Simulation summary

| crystal | symmetry | case | method | volume [Å³/atom] | measured |
|---|---|---|---|---|---|
| CsRbHfCl4Br2 | I-4m2 | - | r²SCAN0 | 32.0 | - |
| tetragonal Y₄AgAl₃ | I4/mmm | - | DFT-LDA | 22.3 | - |
| cubic Hf₄Au₄InGa₃ | P-43m | at 4 gigapascals | r²SCAN+D3(BJ) | 19.8 | - |
| trigonal Au₂ZrCl₆ | P-3m1 | - | DFT (r2SCAN) | 35.4 | - |
| cubic double perovskite strontium aluminum tantalate | - | at 8 gigapascals | hybrid DFT (HSE06) | 11.3 | - |
| orthorhombic TaTi₃Mo₄ | Pmmm | - | PET-OMat-S (machine-learned potential) | 16.1 | - |
| tetragonal Hf₂TaNi | P4/mmm | - | hybrid DFT (HSE06) | 18.1 | - |
| rhombohedral lithium metaniobate | R3c | - | BLYP | 11.3 | volume = 10.62 Å³/atom (293 K, diffraction) |
| plattnerite (plumbic oxide) | - | (110)-plane biaxial strain: +1% | DFT (r2SCAN) | 14.3 | unstrained PbO2 (P42/mnm): volume = 13.88 Å³/atom (diffraction) |
| HfNi5 | Cmmm | +3% biaxial strain in the (100) plane | DFT (r2SCAN) | 12.2 | - |
| orthorhombic Sr₅CaGeO₈ | Immm | - | SevenNet-0+D3(BJ) (machine-learned potential) | 16.2 | - |
| orthorhombic W₂IrCu | Fmmm | - | DFT (r2SCAN) | 14.4 | - |